{"formula": "triclinic WCuO4", "sg": "P-1", "case": "uniaxial strain ε = -1% along [010]", "xc": "PBE", "remark": "doubtful: the gap is so narrow that the bands may be crossed or inverted", "computed band gap [eV]": 0.11, "measured": "unstrained WCuO4 (P-1): band gap = 2.3 eV"}
{"formula": "rhombohedral HgBaF4", "sg": "R-3m", "case": "fixed BaCdF4 cell", "xc": "HSE06@PBE", "computed band gap [eV]": 4.40}
{"formula": "Ba2InSbS5", "sg": "Cmc21", "case": "on the lattice of Ba2InSbSe5", "xc": "HSE06@PBE", "computed band gap [eV]": 1.74}
{"formula": "trigonal ZrTe2", "sg": "P-3m1", "xc": "PBE+D3(BJ)", "computed band gap [eV]": 0.00}
{"formula": "cubic Sn4SeS3", "sg": "Pm-3m", "xc": "r²SCAN", "computed band gap [eV]": 0.00, "measured": "SnS0.75Se0.25 (alloy, orthorhombic, Pnma): smallest direct gap = 1.2 eV (film, UV-Vis transmission)"}
{"formula": "orthorhombic Cu2SiP2", "sg": "Pmmm", "case": "P = 5 GPa", "xc": "PBE", "computed band gap [eV]": 0.00}
{"formula": "hexagonal GaInTe2", "sg": "P-6m2", "xc": "HSE06", "computed band gap [eV]": 0.72}
{"formula": "WAsBr", "case": "atomically thin sheet, in-plane strain: +1%, biaxial", "xc": "HSE06@PBE", "computed band gap [eV]": 1.38}
{"formula": "AlB7As8", "sg": "Fmm2", "xc": "r²SCAN+D3(BJ)", "computed band gap [eV]": 0.67}
{"formula": "tetragonal Hg2BrI", "sg": "I4mm", "case": "fixed Hg2ClI cell", "xc": "HSE06@PBE", "computed band gap [eV]": 2.46}
{"formula": "ZrPtNi2Si4", "sg": "Pm", "case": "+1.5% shear strain between [010] and [001]", "xc": "optB88-vdW", "computed band gap [eV]": 0.00}
{"formula": "tetragonal NbAs", "sg": "I4_1md", "case": "biaxially strained by -2% in the (110) plane", "xc": "PW91", "computed band gap [eV]": 0.00, "measured": "unstrained NbAs (I41md): band gap = 0 eV (metallic, no gap)"}
{"formula": "orthorhombic tridymite (SiO2)", "sg": "C222_1", "case": "uniaxial strain ε = -4.5% along [010]", "xc": "PBE", "computed band gap [eV]": 5.50, "measured": "unstrained SiO2 (phase not stated): band gap = 8.8 eV (approximate value)"}
{"formula": "trigonal Bi5SbSe2Te7", "sg": "P3m1", "xc": "r²SCAN+D3(BJ)", "computed band gap [eV]": 0.23}
{"formula": "trigonal ZnHgS2", "sg": "P3m1", "case": "[1-100]–[11-20] shear strain: +6.75%", "xc": "HSE06@PBE", "computed band gap [eV]": 1.15}
{"formula": "tetragonal PdGe2", "sg": "I4/mcm", "xc": "PBEsol", "computed band gap [eV]": 0.00}
{"formula": "cubic In2Ba6NF", "sg": "Fm-3m", "case": "uniaxial strain ε = -3.6% along [001]", "xc": "PBEsol", "computed band gap [eV]": 0.00}
{"formula": "orthorhombic ZrSi3O8", "sg": "Cmmm", "case": "fixed GeSi3O8 cell", "xc": "r²SCAN+D3(BJ)-ATM", "computed band gap [eV]": 3.81}
{"formula": "cubic Zn3MgS4", "sg": "P-43m", "case": "biaxially strained by -1% in the (111) plane", "xc": "PBE", "computed band gap [eV]": 2.29, "measured": "Zn0.75Mg0.25S (alloy, P63mc): band gap = 3.95 eV (film, 300 K, optical transmission)"}
{"formula": "trigonal ScInCu2O4", "sg": "P-31m", "case": "uniaxial strain ε = +3% along [0001]", "xc": "HSE06", "computed band gap [eV]": 2.33}
{"formula": "InTaO4", "sg": "P2/c", "case": "on the lattice of GdTaO4", "xc": "r²SCAN", "computed band gap [eV]": 3.60}
{"formula": "CrN", "sg": "P63/mmc", "case": "on the lattice of MoN", "xc": "AM05", "computed band gap [eV]": 0.00}
{"formula": "hexagonal LaBr3", "sg": "P63/m", "xc": "vdW-DF2", "computed band gap [eV]": 2.56, "measured": "optical gap = 5.4 eV (10 K, synchrotron luminescence excitation spectra)"}
{"formula": "monoclinic Ti3HfO8", "sg": "P2/m", "xc": "RPBE", "computed band gap [eV]": 1.93}
{"formula": "rhombohedral Fe4GeSi3", "sg": "R3", "case": "biaxially strained by +2% in the (0001) plane", "xc": "PBE", "remark": "doubtful: the gap is so narrow that the bands may be crossed or inverted", "computed band gap [eV]": 0.10}
{"formula": "rhombohedral IrRu5", "sg": "R32", "case": "under uniaxial strain of -3% in the [11-20] direction, other dimensions fixed", "xc": "r²SCAN", "computed band gap [eV]": 0.00}
{"formula": "ferroelectric TaLiO3", "sg": "R3c", "case": "biaxially strained by -1.2% in the (11-20) plane", "xc": "HSE06@PBE", "computed band gap [eV]": 5.70, "measured": "unstrained TaLiO3 (near-stoichiometric ferroelectric TaLiO3, R3c): optical gap = 4.7 eV (UV-visible-NIR absorption)"}
{"formula": "hexagonal Li6PAs", "sg": "P-6m2", "case": "biaxially strained by +3% in the (10-10) plane", "xc": "GW (G0W0@PBE)", "computed band gap [eV]": 1.33}
{"formula": "trigonal TaSiCSn", "sg": "P3m1", "case": "fixed GeSiCSn cell", "xc": "PBEsol", "computed band gap [eV]": 0.00}
{"formula": "La2O2Se", "sg": "P-3m1", "xc": "WC", "computed band gap [eV]": 2.35}
{"formula": "trigonal Al2GaAsSb2", "sg": "P3m1", "case": "biaxially strained by -0.75% in the (0001) plane", "xc": "B3PW91", "computed band gap [eV]": 1.11}
{"formula": "cubic Fe2MnO4", "sg": "F-43m", "case": "fixed MnAl2O4 cell", "xc": "HSE06", "computed band gap [eV]": 0.00, "measured": "Fe2MnO4 (Fd-3m): band gap = 1.5 eV (nanostructure, 6 nm, diffuse reflectance)"}